DFT results

Calculations on CaSnF<sub>6</sub> (Fm-3m) with DFT (PBEsol) yield an atomic volume of 18.8 Å^3/atom.
With PET-OMAD-S (machine-learned potential), we obtain for Zr3AlCN (P-3m1) an atomic volume of 15.1 Å^3/atom.
With r2SCAN+SOC, we obtain for K<sub>2</sub>ThSnS<sub>4</sub> (P2/m) an atomic volume of 28.1 Å^3/atom.
With HSE06 hybrid DFT, we obtain for HgZn<sub>3</sub>SSe<sub>3</sub> (Cm) an atomic volume of 23.7 Å^3/atom.
Calculations on ReWSe<sub>3</sub>Te (P3m1) with rVV10 yield an atomic volume of 22.3 Å^3/atom.
Calculations on ScNi<sub>4</sub>In (Cmmm) with optB86b-vdW yield an atomic volume of 14.4 Å^3/atom.
With DFT-LDA, we obtain for VMnGa (I4mm) an atomic volume of 12.0 Å^3/atom.
Calculations on LuAgSSe (R-3m) (biaxially strained by +1.5% in the (11-20) plane) with DFT (PBEsol) yield an atomic volume of 21.8 Å^3/atom.
With optB88-vdW, we obtain for LaMg<sub>3</sub> (P6<sub>3</sub>/mmc) an atomic volume of 27.2 Å^3/atom. Measurements on LaMg3 (Fm-3m) find a volume of 26.29 Å³/atom (diffraction).
Calculations on RhSn<sub>2</sub> (I4/mcm) (biaxially strained by +2% in the (110) plane) with MS-B86bl yield an atomic volume of 20.0 Å^3/atom. In experiments on unstrained RhSn2 (I4/mcm), the volume is 19.25 Å³/atom (diffraction).
Calculations on Zr2SbS (R3m) with DFT (PBEsol) yield an atomic volume of 20.2 Å^3/atom.
With DFT (PBEsol), we obtain for ScAu<sub>4</sub>Sn (F-43m) an atomic volume of 19.4 Å^3/atom.